Within HSE06, In3AlN2P2 (space group Cm, No. 8) (remark: doubtful: it includes the strain energy of another functional's geometry) is found to have an energy of mixing ΔE_mix (reference states: In2NP and Al2NP, both in space group Pmc21) of 44.87 meV/atom.

Within PBE+D3(BJ), a vanadium atom occupying a Zr lattice site in WZrS4 (space group P-6m2, No. 187) (1 out of 4) is found to have a density of electronic states g(E) within roughly 0.4 eV on either side of the Fermi level of 0.248 states/eV per atom, a spin polarization P close to the Fermi level of 37.26 %, a total spin moment ms of the cell of 1.282 μB and a maximum local spin moment of 0.835 μB.

A (100) slab of HfO2 (space group P42/nmc, No. 137) (7.1 Å thin film) was studied in PBEsol, where its specific surface energy equals 1.21 J m-2.

Ga2SeS (space group R3m, No. 160) was studied in HSE06@PBE, where its calculated VBM–CBM gap equals 1.88 eV.

Within PBEsol+D3, a neutral N vacancy (V_N) (site 2 of 3) in AlB5N3P3 (space group Cm, No. 8) (36 atoms per supercell, pure elements as reference) (remark: doubtful: it includes the strain energy of another functional's geometry) is found to have a defect formation energy of 3.40 eV.

Within PBEsol, In substituting for Sn in SrSnS3 (space group Pnma) (1 in 8) is found to have a lattice parameter along the a axis of 8.067 Å, a length of lattice vector b of 3.879 Å, a cell parameter along the c axis of 14.15 Å, a doped-site bond distance d_avg, averaged over the 6 nearest neighbours of 2.630 Å and an atomic volume change ΔΩ/Ω0 of -0.036 %.

A (100) slab of SnGeO4 (space group Cmmm, No. 65) (12.9 Å thin film) was studied in rigid-ion Morse (force field), where its specific surface energy equals 2.10 J m-2.

A Ni atom occupying a Li lattice site (Ni_Li) in alpha-LiFeO2-type InLiO2 (doped with 25% nickel and biaxially strained by +1.2% in the (001) plane) was studied in r2SCAN (remark: doubtful: the moment doesn't fit the electron count, so bands are partly filled on this k-mesh), where its calculated maximum bandgap in the neighbourhood of the Fermi energy equals 0.368 eV and its calculated energy separation between the highest filled and lowest empty states equals 0.000 eV. In the lab, InLiO2 (I41/amd) shows an optical gap of 4.0 eV (from a Tauc plot, at an unstated temperature, by diffuse reflectance, on a powder).

A (110) film of TaC (about 8 Å thick, with Ti for the outermost Ta) was studied in r2SCAN, where its workfunction equals 3.67 eV.

Within PBE, a neutral Ni vacancy in Ni2AsSb (space group P-6m2) (32-atom cell, from the pure elements) is found to have a defect formation energy of 0.56 eV.

A (0001) slab of β-Ge3N4 (6.2 Å thin film) was studied in r2SCAN, where its specific surface energy equals 2.19 J m-2.

Within PBE, HgCdS2 (space group R3m, No. 160) is found to have a lattice parameter along the a axis of 4.217 Å and a cell parameter along the c axis of 20.61 Å.

A (11-20) slab of Pb3C2Ge (space group P3m1, No. 156) (4.0 Å thin film) was studied in PBE, where its specific surface energy equals 0.48 J m-2.

A Bi atom occupying a Se lattice site (Bi_Se) in WTaS2Se2 (space group P-6m2, No. 187) (1 out of 8) was studied in PBE+D3(BJ), where its energy of substitution equals 2.06 eV.

Al substituting for Ge (site 1 of 2) in Ge3SiO8 (space group C2/m) (1 in 9) was studied in PBE (remark: doubtful: it includes the strain energy of another functional's geometry), where its energy of substitution equals -2.84 eV.

A (111) slab of cubic CdF2 (6.2 Å thin film) was studied in HSE06@PBE, where its calculated Eg (direct) equals 5.590 eV. In experiments on bulk CdF2 (Fm-3m), the smallest direct gap is 8.7 eV.